First-principles data

PET-MAD-S 1.6 (machine-learned potential) run on PtMo (Pmma, no. 51) finished: atomic volume = 15.1 Å³/atom
DFT-PBEsol run on ReW8 (I4/mmm, no. 139), using the Nb8Re cell parameters finished: nearest-neighbor distance averaged over all atoms = 2.805 Å, average W-site bond length (first coordination sphere) = 2.929 Å
PET-OMat-S (machine-learned potential) run on HfZrV2O8 (P422) (remark: without LO-TO splitting) finished: highest phonon wavenumber at q = 0 (without LO–TO splitting) = 727 1/cm
PET-OMAD-S+D3(BJ) (machine-learned potential) run on ordered LiCl0.5I0.25Br0.25 (I-4, no. 82) finished: lowest q = 0 optical phonon frequency ν_opt (minus sign if imaginary) = 59.41 1/cm
DFT (r2SCAN) run on ordered Cd0.25Mg0.75Te (Pmm2, no. 25) finished: atomic volume = 34.1 Å³/atom
optPBE-vdW run on Ga2B5N6P (R3m, no. 160) finished: calculated E_g = 0.00 eV
DFT (r2SCAN) run on Ag5SbS4 (C2/m, no. 12), uniaxial strain ε = +1% along [100] finished: atomic volume = 20.2 Å³/atom [experimental value: unstrained Ag5SbS4 (Cmc21): volume = 21.06 Å³/atom (diffraction)]
MACE-MPA-0 (machine-learned potential) run on Ga4Ni2LuDy (Amm2, no. 38) (remark: not the ground state; without LO-TO splitting) finished: highest phonon wavenumber at q = 0 (without LO–TO splitting) = 206 1/cm
HSE06+D3 run on CO2-III (Cmce), +1.5% biaxial strain in the (010) plane finished: calculated E_g = 8.33 eV
r2SCAN-L run on Pd4RhSc5 (P4/mmm, no. 123), under biaxial strain of +2% in the (100) plane finished: density of states within about 0.2 eV of the Fermi energy = 0.651 states/eV per atom
SevenNet-l3i5 (machine-learned potential) run on CrTiNb2N4 (Imma, no. 74) (remark: without LO-TO splitting) finished: highest phonon wavenumber at q = 0 (without LO–TO splitting) = 554 1/cm
LDA (VWN) run on ordered Mg0.5Hg0.25Cd0.25Te (P3m1, no. 156) finished: m_e* = 0.05 m_e
DFT (LDA) run on Ga13P2 (R-3m, no. 166) finished: heat of formation = 0.09 eV per atom
PET-MAD-S 1.6 (machine-learned potential) run on ordered Ge0.375Si0.625 (Fmm2, no. 42) finished: heat of formation = 0.00 eV per atom
GLLB-SC run on Ga5Al3Te3Se5 (P3m1), at 0.5 GPa (remark: doubtful) finished: m_e* = 0.21 m_e
DFT (r2SCAN) run on CuPd2Mo (Fmmm, no. 69) finished: density = 10.94 g/cm³, nearest-neighbor distance averaged over all atoms = 2.685 Å, unit-cell parameter a = 5.370 Å, unit-cell edge length b = 5.372 Å, unit cell dimension c = 7.834 Å, Mo-site bond length averaged over the 12 nearest neighbours = 2.714 Å
DFT-PBEsol run on CdCa2O3 (P-3m1, no. 164), using the Ca2MgO3 cell parameters finished: Θ_D (elastic) = 553.7 K
PET-OMat-S (machine-learned potential) run on GaZnCuSe3 (Cc, no. 9) finished: isotropic shear modulus μ (Hill approximation) = 27.15 GPa, Young's modulus (Voigt–Reuss–Hill average) = 70.45 GPa, highest phonon frequency at q = 0 for the cell used in the calculation = 244.9 1/cm, total energy with respect to the Cm configuration with 71% unlike-atom pairs = -0.031 meV/atom, Poisson's ratio (Voigt–Reuss–Hill average) = 0.298, polycrystalline P-wave velocity = 4.238 km s⁻¹
hybrid DFT (HSE06) run on VBaAs2O8 (C2/m, no. 12) finished: max. atomic spin moment m_s = 0.985 μB
WC run on AlW6Nb (P4/mmm, no. 123), under biaxial strain of +2.4% in the (001) plane finished: density of states within about 0.2 eV of the Fermi energy = 0.816 states/eV per atom
GFN1-xTB (tight binding) run on ordered In0.6Al0.4P (R3m, no. 160), under biaxial strain of -2% in the (11-20) plane finished: strain energy E_s = 7.348 meV/atom, direction-averaged in-plane stress σ_ip (positive for tension) = -2.430 GPa
rev-vdW-DF2 run on Zr2TiS5Se (Cm, no. 8), under biaxial strain of -2.25% in the (001) plane finished: median photon energy of the optical transitions = 2.271 eV, strain energy E_s = 6.552 meV/atom, direction-averaged in-plane stress σ_ip (positive for tension) = -2.129 GPa
DFT (r2SCAN) run on Bi4Au3AgO8 (R-3m, no. 166) finished: calculated E_g = 0.88 eV
hybrid DFT (HSE06) run on ordered CaAl1.5Ga0.5Se4 (Pm, no. 6) finished: density = 4.025 g/cm³, nearest-neighbor distance averaged over all atoms = 2.499 Å, unit-cell parameter a = 6.182 Å, unit-cell edge length b = 10.69 Å, unit cell dimension c = 6.187 Å, β angle of the conventional unit cell = 119.5 °
mBEEF run on ZnSnSe2 (P3m1, no. 156) (remark: doubtful: it includes the strain energy of another functional's geometry) finished: heat of formation = -0.41 eV per atom
DFT-PBEsol run on Co6BaAs2 (P4/mmm, no. 123), under biaxial strain of +1.6% in the (001) plane finished: magnetization M = 0.79 Bohr magnetons per atom
rMGGAC run on fcc Ar, pressurized to 2 GPa finished: hole effective mass (harmonic mean over directions) = 2.160 m_e
DFT (r2SCAN) run on Cu5S (C2/m, no. 12) finished: atomic volume = 12.3 Å³/atom
mBJ run on PbLa2MgO6 (R-3, no. 148) finished: calculated lowest direct band-gap energy E_dir = 3.977 eV
hybrid DFT (HSE06) run on InHgCsCl6 (P312, no. 149) finished: heat of formation = -1.27 eV per atom
HSE06+D3(BJ) run on alpha-SnO finished: calculated E_g = 0.00 eV [experimental value: band gap = 0.7 eV]
hybrid DFT (HSE06) run on ordered In0.2Ga0.2Al0.6Sb (R3m, no. 160), under biaxial strain of +3% in the (0001) plane finished: unit-cell parameter a = 4.547 Å, unit cell dimension c = 53.26 Å, density = 4.567 g/cm³, nearest-neighbor distance averaged over all atoms = 2.693 Å, shortest In–neighbor distance in the first coordination shell = 2.806 Å, maximum distance from In to its first-shell neighbors = 2.833 Å